Calculations on MnCr22VO72 (space group Pm) with r²SCAN+rVV10 yield an E_f of -1.65 eV/atom.
Calculations on triclinic Na6Ca4(O2)(SO4)6 (space group P1, no. 1) with r²SCAN yield a mass per unit volume of 2.82 g/cm3 and an energy of cohesion of 4.67 eV/atom.
Calculations on hexagonal SrCa3Se4 (space group P63mc, no. 186) with r²SCAN+rVV10 yield a calculated electronic band gap of 2.48 eV.
With r²SCAN, we obtain for the (010) surface of Zr6RuO (space group P-1) an E_vac − EF of 3.30 eV.
Calculations on tetragonal ThMo2O8 (space group P4/nnc, no. 126) with r²SCAN yield a shear modulus of 26 GPa and an E of 62 GPa.
With HSE, we obtain for orthorhombic CaLaSiO3N (space group Pnma, no. 62) a total magnetic moment per atom of 0.00 Bohr magnetons per atom.
Calculations on cubic LiBa2WO6 (space group Fm-3m, no. 225) with r²SCAN yield a total magnetic moment per atom of 0.10 Bohr magnetons per atom.
Calculations on orthorhombic Nb5WTe4 (space group Cmmm, no. 65) with r²SCAN+rVV10 yield a K0 of 67 GPa.
With r²SCAN, we obtain for monoclinic Y3ThPa3Ge2Si11 (space group Pm, no. 6) a total magnetic moment per atom of 0.00 Bohr magnetons per atom.
Calculations on cubic ScGaW3O12 (space group P213, no. 198) with GGA-PBEsol yield a volume per atom of 18.1 Å³/atom.
Calculations on Nb5Si2S4 (space group I4/mcm) with r²SCAN yield an E_f of -0.81 eV/atom.
With r²SCAN, we obtain for rhombohedral La2Mn2Ni15 (space group R-3m, no. 166) a shear modulus of 73 GPa and an E of 188 GPa.
With r²SCAN+D4, we obtain for rhombohedral CuSb2Te (space group R-3m, no. 166) a calculated electronic band gap of 0.00 eV.
Calculations on Ba3InO (space group Pm-3m) with r²SCAN yield a max. atomic moment of 0.31 μ_B, a μ0M of 0.06 T, an unsigned degree of spin polarisation at EF of 42 % and a magnetic energy difference ΔE = E_other − EFM (lowest-energy other order) of 7 meV per magnetic atom.
With HSE, we obtain for tetragonal HgBeTe2 (space group P-4m2, no. 115) a calculated minimum vertical gap between the valence and conduction bands of 1.53 eV and a bandgap calculated with spin–orbit coupling (SOC) of 0.92 eV.
With r²SCAN, we obtain for portlandite (Ca(OH)2) a K0 of 38 GPa. Experiment gives it a bulk modulus of 32.2 GPa (single crystal, Brillouin scattering).
With r²SCAN, we obtain for tetragonal Sc3AsSe (space group P4/nmm, no. 129) a K0 of 87 GPa.
With r²SCAN, we obtain for NaCd2Ta2N5 (space group Cmc21) a shear modulus of 39 GPa and an E of 105 GPa.
With r²SCAN, we obtain for RbSc2Zr6Ta2O2N9 (space group P-3m1) a volume per atom of 12.1 Å³/atom.
Calculations on monoclinic AgZnAlTe3 (space group Cm, no. 8) with HSE06 with spin-orbit coupling yield a difference between the direct and fundamental band gaps (HSE06+SOC) of 0.00 eV and an Eg(HSE06) − Eg(HSE06+SOC) of 0.09 eV.
With r²SCAN+rVV10, we obtain for LaReO4(CO3) (space group P21) a shear modulus of 25 GPa and an E of 65 GPa.
With r²SCAN, we obtain for tetragonal InO (space group I4/mmm, no. 139) a calculated electronic band gap of 1.07 eV.
Calculations on orthorhombic InGeSiAs (space group I212121, no. 24) with r²SCAN yield an E_f of -0.09 eV/atom.
Calculations on cubic Ga7AlAs8 (space group F-43m, no. 216) with HSE yield a calculated electronic band gap of 1.55 eV.